Compound  Symmetry  System  Method  Remark  Result  observed
CoNi2Al3  P4/mmm  +4.5% shear strain between [100] and [001]  PBE+rVV10L  -  DOS within ~0.2 eV of E_F 0.499 states/eV per atom; strain-induced change in total energy 9.783 meV/atom; τ 5.833 GPa  -
V2STe2  P3m1  -  MACE-MPA-0 (machine-learned potential)  -  Hill shear modulus 15.21 GPa; Hill Young's modulus E_H 41.57 GPa; Poisson's ratio (Hill) 0.366; longitudinal wave velocity of the polycrystalline aggregate 3.667 km s⁻¹; S-wave velocity of the polycrystalline material 1.683 km s⁻¹; elastic Debye temperature θ_D 195.6 K  -
ordered Ta0.5Nb0.5W  P2/m, no. 10  +1.5% strain applied along the [010] axis  MACE-MPA-0 (machine-learned potential)  -  cell volume per atom 17.1 A^3/atom  -
Ba3Ti2SnO9  Cmmm, no. 65  +2.4% strain applied along the [100] axis  r2SCAN  -  computed smallest direct gap 2.683 eV  -
CSiO4  F-43m  -  r2SCAN  -  computed VBM–CBM gap 6.28 eV  -
Te  C2/m  -  LDA  -  cell volume per atom 31.4 A^3/atom  Te (P3221): volume = 33.77 Å³/atom (diffraction)
TiSiC2  Cm, no. 8  (001) plane strained biaxially by +2.4%  B3LYP+D3(BJ)  -  computed smallest direct gap 2.124 eV  -
Th2Sb2SeO  P21/m, no. 11  at 3 GPa  r2SCAN  -  cell volume per atom 24.8 A^3/atom  -
HfZrO4  I41/a  -  r2SCAN  -  ΔH_f -3.74 eV/atom  -
Pb2NCl  P-4m2, no. 115  -  PET-OMat-S (machine-learned potential)  -  lowest optical-branch frequency at the BZ center (negative for an imaginary mode) -52.07 1/cm  -
Co2HfWO8  Amm2, no. 38  -  r2SCAN+rVV10  not the ground state; doubtful  hole conductivity effective mass (directional harmonic mean) 4.100 m_e  -
ordered Cd0.5Zn0.5O  R3m, no. 160  -  PBEsol  without LO-TO splitting  highest phonon wavenumber at q = 0 (without LO–TO splitting) 556 1/cm  -
ZrTaSiN  R3m, no. 160  with the lattice vectors of ZrVSiN  LDA  -  DOS within ~0.2 eV of E_F 0.500 states/eV per atom; mean Fermi speed 5.229 10⁵ m/s  -
ordered AlP0.5As0.5  Cm, no. 8  -  PBE+D3(BJ)  -  hole conductivity effective mass (directional harmonic mean) 0.337 m_e  -
Mn2OSe  R-3m, no. 166  -  PBE  -  magnetic moment 2.02 μ_B/atom  -
ordered IrGe0.25Si0.75  Pm, no. 6  -  PBEsol  -  density ρ 13.36 g/cm^3; mean NN distance 2.427 angstrom; unit-cell parameter a 5.549 angstrom; lattice parameter b 3.303 angstrom; unit cell dimension c 6.279 angstrom; β angle of the conventional unit cell 90.13 degrees  -
CrVO4-type PVO4  Cmcm, no. 63  (001)-plane biaxial strain: -2.25%, cell clamped out of plane  r2SCAN  -  mean NN distance 1.592 angstrom; shortest O–neighbor distance in the first coordination shell 1.511 angstrom; longest O bond length in the first coordination shell 1.549 angstrom  -
CdHgBe2S4  P3m1, no. 156  -  PBE  without LO-TO splitting  highest phonon wavenumber at q = 0 (without LO–TO splitting) 622 1/cm  -
gallium antimonide  -  -  PBEsol+D3(BJ)  -  cell volume per atom 27.7 A^3/atom  -
La2ScTiO6  P4/mmm  -  PBE  -  density ρ 5.977 g/cm^3; mean NN distance 2.150 angstrom; unit-cell parameter a 5.678 angstrom; unit cell dimension c 4.021 angstrom; ⟨d⟩ from the Ti site to its 6 NNs 1.976 angstrom  -
Zr2NbWC4  C2/m, no. 12  +1.2% strain applied along the [100] axis  r2SCAN  -  longest Zr bond length in the first coordination shell 2.337 angstrom; ⟨ε_⊥⟩ -0.280 %  -
Li2SrGa2  I4/mmm, no. 139  (001) plane strained biaxially by +3%  PBE  -  cell volume per atom 23.4 A^3/atom  -
K3CuO2  Pn-3m, no. 224  at 4 GPa  PET-OMat-S (machine-learned potential)  -  cell volume per atom 18.1 A^3/atom  -
Mg2Co3Pd3C2  P-4m2, no. 115  -  LDA  -  DOS within ~0.2 eV of E_F 0.593 states/eV per atom  -
ordered Hg0.5Zn0.5S  P63mc, no. 186  -  PBE+D3(BJ)  -  average electron effective mass 0.08 m_e  -
SnSTe  P21/m, no. 11  -  PBE+D3(BJ)  -  shortest Sn–neighbor distance in the first coordination shell 2.615 angstrom; longest Sn bond length in the first coordination shell 2.979 angstrom  -
ordered K0.8Li0.2F  R-3m, no. 166  -  PBEsol  -  cell volume per atom 16.4 A^3/atom  -
ordered Sn0.0625Ge0.1875Si0.75  Cm, no. 8  -  PBEsol  -  shortest Ge–neighbor distance in the first coordination shell 2.377 angstrom; longest Ge bond length in the first coordination shell 2.441 angstrom  -
MoPt2Se6  P-3m1  -  rev-vdW-DF2  doubtful  DOS within ~0.2 eV of E_F 0.260 states/eV per atom  -
ordered Si0.5Ge0.5O2  Cmmm, no. 65  -  PBE  -  cell volume per atom 8.9 A^3/atom  -
wurtzite zinc selenide  P63mc, no. 186  -  PBEsol  -  density ρ 5.369 g/cm^3; mean NN distance 2.437 angstrom; unit-cell parameter a 3.974 angstrom; unit cell dimension c 6.529 angstrom; ⟨d⟩ from the Se site to its 4 NNs 2.439 angstrom  density = 5.266 g/cm³ (wurtzite), a = 3.98, c = 6.53 Å (wurtzite)
BST50  P4/mmm, no. 123  at 6 GPa  rigid-ion Morse (force field)  -  cell volume per atom 12.0 A^3/atom  -